Sc3AlN4 in Pm, on the lattice of In3AlN4 by DFT-PBEsol -> calculated direct gap E_g,dir 2.911 eV
GaAl2PAs2 in No. 156, +0.75% biaxial strain in the (0001) plane by WC -> calculated direct gap E_g,dir 0.921 eV
GeSi2 in No. 156, -0.8% biaxial strain in the (11-20) plane by hybrid DFT (HSE06) -> calculated direct gap E_g,dir 1.882 eV
magnesium metagermanate ilmenite, on the lattice of MgCoO3 by hybrid DFT (HSE06) -> calculated direct gap E_g,dir 6.005 eV; vs measured: unstrained MgGeO3 (Pbca): optical gap 5.68 eV (polycrystal, 295 K, diffuse reflectance)
TiPt2S2Se4, sheet, -2% uniaxial strain along a shortest lattice vector by DFT-PBE -> calculated direct gap E_g,dir 0.531 eV
lanthanum tantalate (LaTaO4) in No. 115, at 4.5 GPa by HSE06@PBE -> calculated direct gap E_g,dir 4.278 eV
ordered MoSSe0.5Te0.5 in No. 156, +2% uniaxial strain along [11-20] by hybrid DFT (HSE06) -> calculated direct gap E_g,dir 0.814 eV
Al4N3Cl3, two-dimensional (2D) nanosheet by DFT-PBE -> calculated direct gap E_g,dir 3.265 eV